Calculated properties

1. tetragonal europium orthovanadate [I4_1/amd]: r²SCAN compression modulus 124 GPa; vs measured: bulk modulus 119 GPa (powder, high-pressure X-ray diffraction in methanol-ethanol-water)
2. tetragonal NdAgAs2 [P4/nmm]: r²SCAN cell volume per atom 21.7 Å³/atom; vs measured: NdAgAs2 (Pmmn): volume 21.34 Å³/atom (diffraction)
3. orthorhombic AgBiSBr2 [Cmcm]: HSE06 with spin-orbit coupling offset of the smallest direct gap above the band gap from the HSE06 hybrid functional with spin-orbit interaction 0.00 eV
4. trigonal PdAuSn2 [P-3m1]: r²SCAN compression modulus 103 GPa
5. orthorhombic HfFe4Si2 [Pnnm]: r²SCAN E_form -0.38 eV atom⁻¹
6. rhombohedral PbGe10Te6 [R-3m]: r2SCAN+rVV10 E_form -0.02 eV atom⁻¹
7. TlPb2CmTe4 [I4/mmm], compare: mixture: PBE against the same mixture formation energy from competing phases (GGA-PBE) 45 meV atom⁻¹
8. tetragonal TiCrBe2 [P4/mmm]: r²SCAN shear modulus 72 GPa, elastic modulus (E) 178 GPa
9. MoReB [Fmmm], (111) surface: r²SCAN surface energy γ 3.14 J/m²
10. rhombohedral NiTcO3 [R-3]: PBE+U largest site-resolved magnetic moment 1.64 Bohr magnetons, Js 0.00 T
11. monoclinic K2NiBr6 [P2_1/c]: r2SCAN+rVV10 magnetic moment per atom 0.00 μ_B/atom
12. RbNbCl6 [C2/c]: GGA-PBE E_form -1.54 eV atom⁻¹